Computed values

In3B3PSb5 (Pmm2) by DFT-LDA -> electronic density of states near the Fermi level (within about 0.4 eV) 0.337 states/eV per atom
SiCoGe (Pnma, #62), ε = +2% along [010], all other strain components zero by N12 -> electronic density of states near the Fermi level (within about 0.4 eV) 0.595 states/eV per atom, E_strained − E_unstrained 3.397 meV atom⁻¹, σ (uniaxial, tension positive) 4.131 GPa
BiAm (R3̄m, #166) by HSE06 hybrid DFT -> electronic density of states near the Fermi level (within about 0.4 eV) 0.785 states/eV per atom, max. atomic spin moment ms 6.532 Bohr magnetons
CuNi₆Ti₅ (Immm, #71) by DFT (PBEsol) -> electronic density of states near the Fermi level (within about 0.4 eV) 1.025 states/eV per atom
AlBNAs (P3m1) by DFT-LDA -> electronic density of states near the Fermi level (within about 0.4 eV) 0.132 states/eV per atom
Sn₂MoZrS₈ (C2/m, #12) by AM05 -> electronic density of states near the Fermi level (within about 0.4 eV) 0.463 states/eV per atom
CV₂ (Pbcn, #60), pressure: 10 GPa by DFT-LDA -> electronic density of states near the Fermi level (within about 0.4 eV) 0.660 states/eV per atom
IrCoNi2Si8 (R-3m), at 6 GPa by HSE03 -> electronic density of states near the Fermi level (within about 0.4 eV) 0.153 states/eV per atom
Hf₆CN₅ (C2/m, #12) by DFT-LDA -> electronic density of states near the Fermi level (within about 0.4 eV) 0.266 states/eV per atom
Co₅IrSc₆ (Cmmm, #65), +4.5% axial strain in the [001] direction by DFT (PBEsol) -> electronic density of states near the Fermi level (within about 0.4 eV) 0.512 states/eV per atom, spin polarization near EF 1.03 %, σ (uniaxial, tension positive) 5.240 GPa
Ni₁₂Pt₂MoCr (Cmmm, #65), shear strain of +3% between the [001] and [010] directions by r2SCAN meta-GGA (remark: doubtful: the run may have ended in a false, metastable or unconverged electronic or spin state) -> electronic density of states near the Fermi level (within about 0.4 eV) 1.286 states/eV per atom, spin polarization near EF -18.49 %, max. atomic spin moment ms 2.694 Bohr magnetons
Zn₂Au₂Ca₃Sb₄ (P3̄m1, #164), -1.2% equibiaxial strain in (0001) by r2SCAN meta-GGA -> electronic density of states near the Fermi level (within about 0.4 eV) 0.143 states/eV per atom, E_strained − E_unstrained 3.846 meV atom⁻¹, average of the two in-plane principal stresses (tension taken as positive) -1.958 GPa
PtTi₂SiGe (I4/m, #87) by r2SCAN meta-GGA -> electronic density of states near the Fermi level (within about 0.4 eV) 0.607 states/eV per atom, total-energy difference E − E(ordered Pmc21) 9.506 meV atom⁻¹
PtAgSr₆ (R3̄, #148) by DFT-LDA -> electronic density of states near the Fermi level (within about 0.4 eV) 0.603 states/eV per atom
CoPd2IrGe8 (C2) by AM05 -> electronic density of states near the Fermi level (within about 0.4 eV) 0.321 states/eV per atom
Bi₄CaSrBa₂Cu₄ (C2/m, #12) by r2SCAN+SOC -> electronic density of states near the Fermi level (within about 0.4 eV) 0.183 states/eV per atom
PtNi (P2/m, #10), +1% axial strain in the [001] direction by DFT (PBEsol) -> electronic density of states near the Fermi level (within about 0.4 eV) 1.482 states/eV per atom, spin polarization near EF -40.84 %, max. atomic spin moment ms 0.752 Bohr magnetons, E_strained − E_unstrained 0.973 meV atom⁻¹, σ (uniaxial, tension positive) 2.457 GPa; vs lab value: unstrained Ni0.5Pt0.5 (alloy, Fm-3m): ordered moment 0.28 μB (for Ni, magnetic diffuse neutron scattering)
Ni₆Co₃Cu₅ (Cm, #8) by DFT (PBEsol) -> electronic density of states near the Fermi level (within about 0.4 eV) 1.112 states/eV per atom, spin polarization near EF -53.70 %, max. atomic spin moment ms 1.654 Bohr magnetons
CoMo₂Nb₃ (Cmmm, #65) by DFT (PBEsol) -> electronic density of states near the Fermi level (within about 0.4 eV) 0.819 states/eV per atom, spin polarization near EF 4.29 %, max. atomic spin moment ms 0.835 Bohr magnetons
Ge6Si5C3 (Cm), +2% uniaxial strain along [001], other dimensions held by DFT (PBEsol) -> electronic density of states near the Fermi level (within about 0.4 eV) 0.107 states/eV per atom, E_strained − E_unstrained 3.528 meV atom⁻¹, σ (uniaxial, tension positive) 3.623 GPa
Ti₃Sn₃C₄Ge₂ (P3m1, #156), pressure: 1 GPa by mBEEF -> electronic density of states near the Fermi level (within about 0.4 eV) 0.460 states/eV per atom
Rh₂MnSeO₈ (P2/m, #10) by DFT (PBEsol) -> electronic density of states near the Fermi level (within about 0.4 eV) 0.465 states/eV per atom, spin polarization near EF 19.95 %, max. atomic spin moment ms 2.259 Bohr magnetons
CrMoS4Cl (P4/nmm) by rVV10 -> electronic density of states near the Fermi level (within about 0.4 eV) 0.363 states/eV per atom, shear modulus (VRH average) 15.66 GPa, isotropic Young's modulus in the Voigt–Reuss–Hill (VRH) scheme 40.91 GPa, max. atomic spin moment ms 2.589 Bohr magnetons, VRH Poisson's ratio 0.306
LiS₂ (Pa3̄, #205) by DFT-LDA -> electronic density of states near the Fermi level (within about 0.4 eV) 0.801 states/eV per atom
Al₁₂W₂NbTi (Pmmm, #47) by HSE06 hybrid DFT -> electronic density of states near the Fermi level (within about 0.4 eV) 0.245 states/eV per atom
Zn₃Hg₂SnS₆ (C2, #5) by DFT (PBEsol) -> electronic density of states near the Fermi level (within about 0.4 eV) 0.140 states/eV per atom
Al₄CuCoO₈ (F4̄3m, #216) by DFT (PBEsol) -> electronic density of states near the Fermi level (within about 0.4 eV) 0.457 states/eV per atom, spin polarization near EF -78.52 %, max. atomic spin moment ms 2.582 Bohr magnetons
ordered Hf₀.₈Zr₀.₂Mn (P4/mmm, #123), FM ordering by WC -> electronic density of states near the Fermi level (within about 0.4 eV) 1.287 states/eV per atom, spin polarization near EF -45.67 %, max. atomic spin moment ms 0.828 Bohr magnetons
niobium disulfide (P6₃/mmc, #194) by vdW-DF-cx -> electronic density of states near the Fermi level (within about 0.4 eV) 0.593 states/eV per atom
CoMnC₂ (Amm2, #38), pressure: 6 GPa by SCAN -> electronic density of states near the Fermi level (within about 0.4 eV) 0.418 states/eV per atom
Al₆IrNi₃Pt₂ (Amm2, #38) by r2SCAN meta-GGA -> electronic density of states near the Fermi level (within about 0.4 eV) 0.387 states/eV per atom
Au₇PdCu (P3̄1m, #162) by DFT (PBEsol) -> electronic density of states near the Fermi level (within about 0.4 eV) 0.357 states/eV per atom